Task: estimate the PBE+D3(BJ) result for orthorhombic CuBiSrO₃ (Cmcm).
Answer: hole eff. mass (directional harmonic avg.) 1.114 mₑ

Q: What does PBE give for rock-salt hafnium nitride?
A: The c44 is 115.7 GPa, the polycrystalline Poisson's ratio ν (Hill average) is 0.259, the longitudinal wave velocity of the polycrystalline aggregate is 5.915 km/s, the shear sound speed (polycrystalline) is 3.375 km/s and the elastic Debye temperature θD is 491.7 K.
Measurements on it find a C44 of 150 GPa (295 K, neutron scattering), a Poisson's ratio of 0.28 (sound velocity) and a Debye temperature of 421 K (B1, calorimetric, computed per mole of metal atoms, not per mole of all atoms, low-temperature specific heat).

Task: estimate the PBEsol result for an atomically thin sheet of NbOS (+2.4% biaxial strain in its plane).
Answer: mean NN distance 2.227 Å, vertical distance between the top and bottom atoms 2.660 Å, shortest Nb–neighbor distance in the first coordination shell 2.104 Å and largest Nb–ligand distance in the first coordination shell 2.104 Å

Task: estimate the PET-OMat-S (machine-learned potential) result for tetragonal WZrSe₈ (P422).
Answer: formation energy per atom -0.49 eV/atom

Task: estimate the SevenNet-0 (machine-learned potential) result for trigonal Hg₂H (P-3m1) (on the lattice of Ag2H) (remark: without LO-TO splitting).
Answer: highest Γ-point phonon frequency 187 cm^-1

Q: What does PBE give for monoclinic Al₂GaBP₄ (Pm)?
A: The formation energy per atom is -0.36 eV/atom.

Task: estimate the PBEsol result for hexagonal silicon carbide (P-6m2).
Answer: formation energy per atom 0.95 eV/atom
In the lab, SiC (phase not stated) shows a formation enthalpy of -65.3 kJ/mol (298 K).

Q: What does r2SCAN give for tetragonal Pb₂Na₂Cl₃I₃ (P-4m2)?
A: The theoretical lowest direct bandgap is 2.558 eV.